With HSE06 hybrid DFT, we obtain for MgPb4SSe4 (I4/m) (biaxial ε∥ = -0.5%, (001) plane) a mean atomic volume of 27.0 Å^3/atom.
With DFT (PBEsol), we obtain for Ta5Nb4 (Fmmm) (uniaxial [010] strain of -1.5%) a density of states N(E) averaged over approximately EF ± 0.2 eV of 1.379 states/eV per atom, a strain energy Es of 2.096 meV per atom and a longitudinal stress in uniaxial tension (+) or compression (−) of -2.697 GPa.
With HSE06+D3(BJ), we obtain for C8H18N4O6 (P21/c) (2 GPa) (remark: doubtful: the result may have an error that comes from the set-up or the analysis) a conduction-band effective mass of 5.55 m₀.
With DFT-LDA, we obtain for D022 NbPd3 a density of states N(E) averaged over approximately EF ± 0.2 eV of 0.456 states/eV per atom and an average electron speed at the Fermi level of 4.669 10⁵ m/s.
With LAK, we obtain for ordered LaTa0.5Nb0.5N2O (Pm) (at the lattice parameters of Y2TaNbN4O2) a conduction-band effective mass of 0.84 m₀.
Calculations on ScMo5 (C2/m) with HISS yield a mean atomic volume of 16.0 Å^3/atom.
Calculations on Ca2CO4 (Pnma) (at the lattice parameters of Ca2SiO4) with HSE06 hybrid DFT yield a calculated Eg of 4.90 eV.
Calculations on SrTiN2O8 (C2/c) with HSE06 hybrid DFT yield a calculated smallest valence-to-conduction band gap at the same k-point of 3.772 eV.
With r2SCAN meta-GGA, we obtain for C16Co2F24Se8 (P-1) (at the lattice parameters of C16Co2F24S8) a maximum local spin moment of 0.976 Bohr magnetons.
With DFT-LDA, we obtain for Na2H4InO4F (P4/nmm) a conduction-band effective mass of 0.52 m₀.
Calculations on Mn2CoCd (F-43m) with WC (remark: not the ground state) yield a total magnetic moment per atom of 1.85 μ_B/atom.
Calculations on TiNbO4 (C2/m) with HSE06 hybrid DFT (remark: doubtful: the average over energy may be far from the value at the Fermi level itself, and can even change the other way) yield a density of states N(E) averaged over approximately EF ± 0.4 eV of 0.230 states/eV per atom.
With DFT (PBEsol), we obtain for CoNiS3 (R-3) an E_form of -0.46 eV per atom.
With MACE-MPA-0 (machine-learned potential), we obtain for Sc3PdNi2 (P4/mmm) (remark: without LO-TO splitting) a top zone-centre optical mode of 216 cm^-1.
Calculations on PICl6 (P-421m) (at 4 GPa) with DD-RSH-CAM yield an absorption edge at α = 10 μm⁻¹ of 5.104 eV, a reflectance (589 nm) of 10.77 %, a refractive index n (λ = 589 nm) of 1.977, a 589 nm extinction coefficient of 0.000, a refractive index n (λ = 193 nm) of 3.411 and a 193 nm extinction coefficient of 0.528.
Calculations on InGa2BSb4 (R3m) with mBEEF (remark: doubtful: it includes the strain energy of another functional's geometry) yield an E_form of 0.10 eV per atom.
Calculations on Pt3Sn (Fm-3m) with TM yield a density of states N(E) averaged over approximately EF ± 0.2 eV of 0.459 states/eV per atom and an average electron speed at the Fermi level of 7.638 10⁵ m/s.
With rVV10, we obtain for C18H16N2O4 (P-1) (biaxial ε∥ = -1%, (100) plane) a strain energy Es of 0.097 meV per atom and a half-trace of the in-plane stress tensor (compression negative) of -0.165 GPa.
With WC, we obtain for Ni2In-type MnFeGe a density of states N(E) averaged over approximately EF ± 0.2 eV of 1.237 states/eV per atom, a spin polarization near EF of -33.36 % and a maximum local spin moment of 2.679 Bohr magnetons.
With PET-OMat-S+D3(BJ) (machine-learned potential), we obtain for C6H3Cl3 (C2/c) (-2.4% biaxial strain in the (001) plane, other dimensions held) a strain energy Es of 1.853 meV per atom and a half-trace of the in-plane stress tensor (compression negative) of -0.930 GPa.
With DFT (PBEsol), we obtain for Mg3Nb6O11 (P-3m1) (biaxial ε∥ = +1.5%, (10-10) plane) a mean atomic volume of 11.9 Å^3/atom. In experiments on unstrained Mg3Nb6O11 (P-3m1), the volume is 11.80 Å³/atom (diffraction).
Calculations on RbKSc2P2O (I4mm) with r2SCAN meta-GGA yield a unit-cell parameter a of 4.329 angstrom, a c-axis length of 17.10 angstrom, a volumetric mass density of 3.031 g cm⁻³ and a mean nearest-neighbor separation of 2.592 angstrom.
With r2SCAN meta-GGA, we obtain for CaCoRuGe2 (I-4m2) (uniaxially strained by +2.4% along [001], zero transverse strain) a density of states N(E) averaged over approximately EF ± 0.2 eV of 0.565 states/eV per atom, a strain energy Es of 4.138 meV per atom and a longitudinal stress in uniaxial tension (+) or compression (−) of 3.280 GPa.
Calculations on S (sulphur) (Pm-3m) (1.5 GPa) with WC (remark: doubtful) yield an average electron speed at the Fermi level of 15.16 10⁵ m/s.
With r2SCAN meta-GGA, we obtain for Ti5VSn2O2 (Amm2) a unit-cell parameter a of 8.158 angstrom, a lattice parameter b of 3.128 angstrom, a c-axis length of 11.54 angstrom, a volumetric mass density of 6.311 g cm⁻³, a mean nearest-neighbor separation of 2.224 angstrom and a shortest O–neighbor distance in the first coordination shell of 2.061 angstrom.
Calculations on NiAu3 (I4/mmm) with r2SCAN meta-GGA yield a mean atomic volume of 15.8 Å^3/atom.
Calculations on C22H25Br2NO2S2Pb (P-1) with rVV10 (remark: without LO-TO splitting) yield a top zone-centre optical mode of 3134 cm^-1.
With DSH, we obtain for 8H-ZnS (P63mc) a calculated smallest valence-to-conduction band gap at the same k-point of 3.827 eV. Experimentally, it has a band gap of 3.83 eV (8H).
Calculations on Lu2Cr2C3 (C2/m) (biaxial ε∥ = +0.8%, (100) plane) with DFT (PBEsol) (remark: doubtful: the average over energy may be far from the value at the Fermi level itself, and can even change the other way) yield a density of states N(E) averaged over approximately EF ± 0.2 eV of 0.594 states/eV per atom.
With HSE06 hybrid DFT, we obtain for Fe4S5 (Cmcm) a calculated Eg of 0.00 eV.
With r2SCAN meta-GGA, we obtain for MnGaGe (P4/nmm) (spins alternating (110) planes) a density of states N(E) averaged over approximately EF ± 0.4 eV of 0.465 states/eV per atom, a maximum local spin moment of 3.380 Bohr magnetons and a total energy relative to the ferromagnetically initialized calculation of 47.60 meV per Mn atom. As measured, MnGaGe (Cu2Sb type, P4/nmm) has an ordered moment of 1.66 μB (for Mn, M(I) site).
Calculations on Ta3GaC2 (P63/mmc) with PET-OMAD-S (machine-learned potential) yield a mean atomic volume of 13.0 Å^3/atom.